Q: What does PET-OMat-S (machine-learned potential) give for MnLi2N2 (No. 164) (uniaxially strained by +1.5% along [1-100], zero transverse strain)?
A: The energy difference ΔE with respect to the unstrained lattice is 2.031 meV/atom and the applied uniaxial stress (σ > 0 for tension) is 5.060 GPa.

Task: estimate the SevenNet-0 (machine-learned potential) result for WZrN2 (No. 156).
Answer: elastic constant C44 73.72 GPa, Hill-averaged Poisson ratio 0.360, polycrystalline P-wave velocity 6.282 km/s, S-wave velocity of the polycrystalline material 2.937 km/s and θD from the mean sound velocity 442.2 K

Task: estimate the DFT-LDA result for Co3Ni3W2 (No. 38) (constrained to the W2Rh3Co3 lattice).
Answer: magnetic moment 0.00 μ_B/atom

Task: estimate the r2SCAN meta-GGA result for WRuO5 (No. 38) ((010) biaxial strain, ε∥ = +2.25%, ε⊥ = 0).
Answer: DOS within ~0.2 eV of EF 0.284 states/eV per atom, energy difference ΔE with respect to the unstrained lattice 21.83 meV/atom and mean in-plane stress σ∥ (positive = tensile) 11.80 GPa

Task: estimate the DFT (PBEsol) result for C (No. 227).
Answer: Hill-averaged Poisson ratio 0.080, Vickers hardness HV from an empirical formula 79.99 GPa, polycrystalline P-wave velocity 18.04 km/s, S-wave velocity of the polycrystalline material 12.19 km/s and θD from the mean sound velocity 2231 K
In experiments on it, the Poisson's ratio is 0.07 (diamond, indenter), the Vickers hardness is 10060 kgf/mm², or 98.655 GPa (diamond, 298 K), the longitudinal speed of sound is 18.1 km/s (diamond, 298 K), the transverse speed of sound is 12.8 km/s (diamond) and the Debye temperature is 1860 K (diamond, approximate).

Q: What does r2SCAN meta-GGA give for GaAl2BSb4 (P3m1)?
A: The calculated bandgap energy is 0.00 eV.

Task: estimate the WC result for Hg2SeTe (No. 47).
Answer: DOS within ~0.4 eV of EF 0.480 states/eV per atom

Task: estimate the DFT-LDA result for Y2LiNaS4 (No. 8).
Answer: average volume per atom 20.1 Å^3/atom

Q: What does DFT (PBEsol) give for Y2ScInN4 (R3m) (-1.2% biaxial strain in the (11-20) plane) (remark: doubtful)?
A: The average electron effective mass is 0.36 m_0.

Q: What does r2SCAN+rVV10 give for FeCo (No. 74)?
A: The calculated bandgap energy is 0.00 eV.
In the lab, FeCo (phase not stated) shows a band gap of 0 eV (metallic, no gap).

Q: What does DFT (PBEsol) give for CdZn2Mg3S3Se3 (No. 157) (ε_[0001] = +2.4%, uniaxial)?
A: The low-frequency dielectric constant is 8.6.

Task: estimate the SevenNet-0 (machine-learned potential) result for Cd2Fe6CN (No. 123).
Answer: formation energy per atom -0.01 eV per atom

Q: What does SevenNet-l3i5 (machine-learned potential) give for RbCs2I3 (No. 139)?
A: The formation energy per atom is -1.64 eV per atom.

Q: What does DFT (PBEsol) give for Sn5C4Ge (No. 160) (at a pressure of 20 GPa)?
A: The a is 3.441 angstrom, the length of lattice vector c is 45.52 angstrom, the theoretical density is 7.620 g/cm3, the mean distance to the closest neighbouring atom is 2.138 angstrom, the shortest Ge nearest-neighbour distance is 2.488 angstrom and the largest Ge–ligand distance in the first coordination shell is 2.499 angstrom.

Q: What does DFT (PBEsol) give for rhombohedral Ni3S2 (ε_[11-20] = -2.4%, uniaxial)?
A: The calculated bandgap energy is 0.00 eV.
Experiment gives unstrained Ni3S2 (R32) a band gap of 0 eV (a metal, no gap).

Q: What does DFT (PBE) give for CaSO4 (No. 216) (ε_[001] = +1%, uniaxial) (remark: doubtful: differences from other cells or methods may come from unequal k-meshes, smearings or other settings; without LO-TO splitting)?
A: The maximum zone-center phonon frequency (no LO-TO splitting) is 1071 1/cm.
Experimentally, unstrained CaSO4 (Cmcm) has a highest zone-centre phonon of 1160 cm⁻¹ (Raman).

Q: What does r2SCAN meta-GGA give for Sn2CaPbO6 (No. 123)?
A: The calculated bandgap energy is 1.99 eV.

Q: What does DFT-LDA give for ScInZn3O6 (No. 160)?
A: The average electron effective mass is 0.26 m_0.

Task: estimate the DFT (PBEsol) result for IrRuNi2Si4 (Pm).
Answer: theoretical density 8.496 g/cm3, mean distance to the closest neighbouring atom 2.344 angstrom, a 5.479 angstrom, unit-cell parameter b 3.002 angstrom, length of lattice vector c 6.215 angstrom and lattice angle β of the conventional cell 90.51 degrees

Q: What does r2SCAN meta-GGA give for TaN (No. 109)?
A: The formation energy per atom is -1.30 eV per atom.
Experiment gives TaN (phase not stated) a formation enthalpy of -58.2 kcal/mol, or -1.26 eV/atom (298 K).

Q: What does r2SCAN meta-GGA give for TaAlBa2O6 (No. 225) (remark: doubtful)?
A: The directionally averaged hole effective mass (harmonic mean) is 1.228 m_0.

Q: What does PW91 give for ScInN2 (No. 156)?
A: The average electron effective mass is 0.21 m_0.

Q: What does revPBE give for A15 AlNb3?
A: The DOS within ~0.2 eV of EF is 1.458 states/eV per atom.

Q: What does MACE-MPA-0 (machine-learned potential) give for TiCdO2Te (No. 123)?
A: The average volume per atom is 18.0 Å^3/atom.

Task: estimate the GW (G0W0@PBEsol) result for ferroelectric NbLiO3 (No. 161).
Answer: calculated direct band gap 5.255 eV
In the lab, it shows a smallest direct gap of 4.12 eV (optical absorption).

Q: What does PBE+U give for Au14GdCa2Sb (No. 156)?
A: The largest atomic spin magnetic moment is 6.920 Bohr magnetons.

Q: What does LAK give for HfGeO4 (No. 65) (+1% (001) biaxial strain)?
A: The average volume per atom is 11.2 Å^3/atom.
In the lab, unstrained HfGeO4 (I41/a) shows a volume of 10.34 Å³/atom (diffraction).

Q: What does PBE+D3 give for SrBaF2I2 (No. 166)?
A: The average volume per atom is 32.8 Å^3/atom.

Q: What does r2SCAN meta-GGA give for Zn2Sn5O7 (No. 12)?
A: The average volume per atom is 16.4 Å^3/atom.

Q: What does PW91 give for hexagonal NiTe (remark: doubtful: it includes the strain energy of another functional's geometry)?
A: The formation energy per atom is -0.18 eV per atom.
In the lab, it shows a formation enthalpy of -37.6 kJ/mol (NiAs type, 298 K).

Task: estimate the PET-OMAD-S (machine-learned potential) result for Hg4ZnTe5 (I-4m2).
Answer: incompressibility 42 GPa

Q: What does GW (G0W0@PBE) give for ScLaO3 (No. 156)?
A: The calculated direct band gap is 5.495 eV.
Experiment gives ScLaO3 (Pnma) a band gap of 6.0 eV (onset of optical conductivity).